Calculated properties

trigonal CdMnTe2 (P-3m1)
functional: GGA-PBE
electronic density of states near the Fermi level (within about 0.2 eV): 0.307 states/eV per atom
⟨v_F⟩: 3.631 10⁵ m/s
DOS spin polarization near E_F: 12.21 %
maximum local spin moment: 4.208 μ_B

hexagonal TaMoS4 (P-6m2)
functional: PBE+D3(BJ)
electronic density of states near the Fermi level (within about 0.2 eV): 0.389 states/eV per atom

hexagonal LiMgPt4 (P-6), (0001) biaxial strain, ε = +3.6%
functional: PW91
electronic density of states near the Fermi level (within about 0.2 eV): 0.552 states/eV per atom
ΔE vs. the undeformed cell: 33.91 meV/atom
average in-plane stress (tensile positive): 8.989 GPa

hexagonal Mn3Ni3SbP2 (P-6)
functional: GGA-PBEsol
electronic density of states near the Fermi level (within about 0.2 eV): 0.730 states/eV per atom
DOS spin polarization near E_F: -42.08 %
maximum local spin moment: 2.485 μ_B

Ni2PdIn3 (Cmmm)
functional: LDA
electronic density of states near the Fermi level (within about 0.2 eV): 0.470 states/eV per atom

rhombohedral PtTe (R-3m), (0001) biaxial strain, ε = +1.5%
functional: r²SCAN
electronic density of states near the Fermi level (within about 0.2 eV): 0.470 states/eV per atom
⟨v_F⟩: 7.982 10⁵ m/s

simple cubic antimony
functional: MS2
remark: doubtful
electronic density of states near the Fermi level (within about 0.2 eV): 0.486 states/eV per atom
ΔE (vs. R-3m phase): 41.16 meV/atom

tetragonal MoPd2NiGe2 (P-4m2), (100) biaxial strain, ε = -1.6%
functional: GGA-PBEsol
remark: doubtful: the cells may differ in a second way, such as a distortion that only some of them made, so their differences needn't come from the stated change
electronic density of states near the Fermi level (within about 0.2 eV): 0.989 states/eV per atom
ΔE vs. the undeformed cell: 1.922 meV/atom

orthorhombic Ta5Nb (Pmmm), using the Zr5Nb cell parameters
functional: optB88-vdW
electronic density of states near the Fermi level (within about 0.2 eV): 1.640 states/eV per atom

hexagonal Y2NiMnO6 (YNMO) (P-6m2)
functional: r²SCAN
remark: doubtful
electronic density of states near the Fermi level (within about 0.2 eV): 0.196 states/eV per atom
DOS spin polarization near E_F: -17.59 %

monoclinic AlBNP (Cm)
functional: revPBE
electronic density of states near the Fermi level (within about 0.2 eV): 0.132 states/eV per atom

monoclinic Ag4PdCuSn2 (Pm), (001) biaxial strain, ε = +1.5%
functional: GGA-PBEsol
electronic density of states near the Fermi level (within about 0.2 eV): 0.304 states/eV per atom
ΔE vs. the undeformed cell: 3.533 meV/atom
average in-plane stress (tensile positive): 2.230 GPa

tetragonal Fe5Co3Ni2 (P4/mmm)
functional: r²SCAN
electronic density of states near the Fermi level (within about 0.2 eV): 0.844 states/eV per atom
DOS spin polarization near E_F: -71.63 %
maximum local spin moment: 2.927 μ_B

tetragonal Ca2AuGaO4 (P4/mmm)
functional: LDA
electronic density of states near the Fermi level (within about 0.2 eV): 0.147 states/eV per atom

β-FeB (Pnma), -1% biaxial strain in the (001) plane
functional: GGA-PBE
electronic density of states near the Fermi level (within about 0.2 eV): 0.797 states/eV per atom
DOS spin polarization near E_F: -71.17 %
maximum local spin moment: 1.240 μ_B
ΔE vs. the undeformed cell: 2.813 meV/atom
average in-plane stress (tensile positive): -5.130 GPa
observed: unstrained FeB (Pnma): ordered moment 1.1 μB (for Fe, 4 K, magnetisation)

As (Pm-3m)
functional: RPBE
electronic density of states near the Fermi level (within about 0.2 eV): 0.429 states/eV per atom
⟨v_F⟩: 16.12 10⁵ m/s

orthorhombic Ni5AuSn2 (Amm2), uniaxial strain ε = -3% along [010]
functional: GGA-PBEsol
electronic density of states near the Fermi level (within about 0.2 eV): 0.552 states/eV per atom
ΔE vs. the undeformed cell: 6.658 meV/atom
uniaxial stress (+ tensile, − compressive): -5.762 GPa

orthorhombic Nb2AsP (Imm2), (001) biaxial strain, ε = -1%
functional: RPBE
remark: doubtful
electronic density of states near the Fermi level (within about 0.2 eV): 0.208 states/eV per atom

trigonal NbMoSSe3 (P3m1), (0001) in-plane biaxial strain of +1%, no out-of-plane cell relaxation
functional: GFN1-xTB (tight binding)
remark: doubtful: it relaxed to a cell whose proportions differ from the given one's by over 8%
electronic density of states near the Fermi level (within about 0.2 eV): 0.796 states/eV per atom
ΔE vs. the undeformed cell: 1.743 meV/atom
average in-plane stress (tensile positive): 1.361 GPa

rock-salt gadolinium nitride, P = 4 GPa
functional: GGA-PBEsol
electronic density of states near the Fermi level (within about 0.2 eV): 0.066 states/eV per atom
DOS spin polarization near E_F: 62.88 %
maximum local spin moment: 6.809 μ_B
observed: GdN (Fm-3m): ordered moment 7 μB (film, 79.4 nm, for Gd, SQUID saturation magnetisation)

rock-salt lanthanum antimonide, (001) biaxial strain, ε = +1.5%
functional: r²SCAN
remark: doubtful
electronic density of states near the Fermi level (within about 0.2 eV): 0.063 states/eV per atom

hexagonal ZrSiC2 (P-6m2)
functional: r²SCAN
electronic density of states near the Fermi level (within about 0.2 eV): 0.303 states/eV per atom
⟨v_F⟩: 3.203 10⁵ m/s

trigonal Ge2Ga2S5 (P-3m1)
functional: LDA
electronic density of states near the Fermi level (within about 0.2 eV): 0.108 states/eV per atom
second-order elastic constant C11: 79.87 GPa
second-order elastic constant C12: 101.0 GPa
second-order elastic constant C13: 27.44 GPa
second-order elastic constant C33: 65.64 GPa
second-order elastic constant C44: 3.05 GPa

orthorhombic VSi4C5 (Imm2)
functional: r²SCAN
electronic density of states near the Fermi level (within about 0.2 eV): 0.224 states/eV per atom
DOS spin polarization near E_F: 99.49 %
maximum local spin moment: 0.759 μ_B

cubic VFeCoGe (F-43m), uniaxial strain ε = -1.5% along [111]
functional: GGA-PBEsol
electronic density of states near the Fermi level (within about 0.2 eV): 0.531 states/eV per atom
⟨v_F⟩: 1.865 10⁵ m/s
DOS spin polarization near E_F: 78.09 %
maximum local spin moment: 1.097 μ_B

tetragonal HfMo3N4 (P4/mmm)
functional: optB88-vdW
electronic density of states near the Fermi level (within about 0.2 eV): 0.661 states/eV per atom

orthorhombic ScTaNb2Mn2 (Imm2)
functional: GGA-PBEsol
electronic density of states near the Fermi level (within about 0.2 eV): 0.733 states/eV per atom

MnGeO2 (C2/m)
functional: LDA
electronic density of states near the Fermi level (within about 0.2 eV): 0.230 states/eV per atom
DOS spin polarization near E_F: -17.69 %
maximum local spin moment: 4.490 μ_B

rhombohedral CoGe (cobalt monogermanide) (R-3m)
functional: rev-vdW-DF2
electronic density of states near the Fermi level (within about 0.2 eV): 0.839 states/eV per atom
⟨v_F⟩: 3.434 10⁵ m/s
DOS spin polarization near E_F: -17.00 %
maximum local spin moment: 0.209 μ_B

monoclinic PtPd2CoSi4 (Pm)
functional: LDA
electronic density of states near the Fermi level (within about 0.2 eV): 0.244 states/eV per atom

trigonal PbGe2 (P-3m1), using the SnGe2 cell parameters
functional: LAK
electronic density of states near the Fermi level (within about 0.2 eV): 0.106 states/eV per atom

tetragonal Pt5InAs (P4/mmm)
functional: LAK
electronic density of states near the Fermi level (within about 0.2 eV): 0.167 states/eV per atom